Calculated properties

## Cd(NO3)Br (Pna21)
r2SCAN+rVV10 results
remark: without LO-TO splitting
top optical phonon: 1484 cm-1

## LiBF4 (I41/amd)
PBEsol results
remark: without LO-TO splitting
top optical phonon: 1082 cm-1

## MgInCl3 (#167)
r2SCAN+rVV10 results
remark: without LO-TO splitting
top optical phonon: 300 cm-1

## CaZnSn (#216)
HSE06 results
remark: without LO-TO splitting
top optical phonon: 204 cm-1

## NaAlS2 (I-42d)
r2SCAN+rVV10 results
remark: without LO-TO splitting
top optical phonon: 458 cm-1

## Pd2HgP2S2 (P21/c)
r2SCAN+rVV10 results
remark: without LO-TO splitting
top optical phonon: 474 cm-1

## KSnAs (#186)
r2SCAN+rVV10 results
remark: without LO-TO splitting
top optical phonon: 223 cm-1

## fluorite-type MgF2
HSE06 results
remark: without LO-TO splitting
top optical phonon: 401 cm-1
measured: MgF2 (P42/mnm): highest zone-centre phonon = 515 cm⁻¹ (polarized Raman scattering at room temperature)

## RbNa2B3O6 (C2/c)
r2SCAN results
remark: without LO-TO splitting
top optical phonon: 1560 cm-1

## Tl2WO4 (#164)
r2SCAN+rVV10 results
remark: without LO-TO splitting
top optical phonon: 948 cm-1

## PaPtIn (#216)
r2SCAN results
remark: without LO-TO splitting
top optical phonon: 142 cm-1

## KTlCl2 (P4/mmm)
r2SCAN+rVV10 results
remark: without LO-TO splitting
top optical phonon: 146 cm-1

## Y2SiO4(CN2) (#2)
r2SCAN+rVV10 results
remark: without LO-TO splitting
top optical phonon: 2087 cm-1

## RbCl3 (#166)
r2SCAN+rVV10 results
remark: without LO-TO splitting
top optical phonon: 278 cm-1

## LaOBr (#129)
r2SCAN results
remark: without LO-TO splitting
top optical phonon: 455 cm-1

## tetragonal perovskite PbTiO3
r2SCAN+rVV10 results
remark: without LO-TO splitting
top optical phonon: 677 cm-1
measured: highest zone-centre phonon = 794 cm⁻¹ (tetragonal, single crystal, A1(LO3) mode, Raman)

## Ca3Tb2Si3O12 (#230)
PBEsol results
remark: without LO-TO splitting
top optical phonon: 953 cm-1

## UMoO6 (#146)
r2SCAN+rVV10 results
remark: without LO-TO splitting
top optical phonon: 909 cm-1

## kesterite Na2ZnSnS4
r2SCAN results
remark: without LO-TO splitting
top optical phonon: 357 cm-1

## Tb3AuSnS7 (#173)
r2SCAN results
remark: without LO-TO splitting
top optical phonon: 391 cm-1

## monoclinic NiP2
r2SCAN results
remark: without LO-TO splitting
top optical phonon: 470 cm-1

## alpha-ZrNI (#59)
r2SCAN+rVV10 results
remark: without LO-TO splitting
top optical phonon: 637 cm-1

## RbCaTaO4 (#148)
r2SCAN results
remark: without LO-TO splitting
top optical phonon: 866 cm-1

## Pb2SnF6 (#27)
r2SCAN+rVV10 results
remark: without LO-TO splitting
top optical phonon: 439 cm-1

## KAgSe (#129)
r2SCAN+rVV10 results
remark: without LO-TO splitting
top optical phonon: 153 cm-1

## Li2BaW2O8 (#147)
r2SCAN results
remark: without LO-TO splitting
top optical phonon: 995 cm-1

## TlInSnTe4 (#23)
r2SCAN+rVV10 results
remark: without LO-TO splitting
top optical phonon: 204 cm-1

## NbCO4 (#65)
r2SCAN+D4 results
remark: without LO-TO splitting
top optical phonon: 1713 cm-1

## BaPdS2 (#63)
r2SCAN+rVV10 results
remark: without LO-TO splitting
top optical phonon: 341 cm-1

## NaTaN2 (#166)
r2SCAN results
remark: without LO-TO splitting
top optical phonon: 679 cm-1

## KSbP2Se6 (#4)
r2SCAN+rVV10 results
remark: without LO-TO splitting
top optical phonon: 517 cm-1

## La2O2(CN2) (#64)
r2SCAN results
remark: without LO-TO splitting
top optical phonon: 2015 cm-1